CO2 (P6222); DFT (PBEsol); mean atomic volume 8.1 Å³/atom; vs experiment: CO2 (Pa-3): volume 14.82 Å³/atom (150 K, diffraction)